DFT results

1. WTa₂S₄Se₂ in P6̄m2: mBEEF electronic DOS in a window of about ±0.2 eV centered on the Fermi energy 0.583 states/eV per atom
2. wurtzite AlAs, [0001] axis strained uniaxially by -1%: rSCAN volume 22.7 A^3/atom; vs experiment: unstrained AlAs (F-43m): volume = 22.67 Å³/atom (diffraction)
3. L12 TiCo3 in Pm-3m: DFT (LDA) net magnetic moment μ 0.11 Bohr magnetons per atom
4. ZnSnSCl₂ in Cmcm: r2SCAN+rVV10 longest Sn–X distance (X = first-shell neighbor) 2.840 Å
5. PtFePdNi in P2/m: DFT-r2SCAN volume 13.5 A^3/atom
6. In₆PSb₅ in Pmm2: DFT-r2SCAN density ρ 5.491 g/cc, average nearest-neighbor distance 2.746 Å, unit-cell parameter a 4.557 Å, lattice parameter b 13.72 Å, lattice constant c 6.429 Å, ⟨d⟩ from the P site to its 4 NNs 2.623 Å
7. C5H5BrClN in Pca21, at 1.5 GPa: PBEsol+D3 CBM effective mass 3.69 m₀
8. MgTa₂S₄ in Pnnm: SOGGA (remark: doubtful) CBM effective mass 0.47 m₀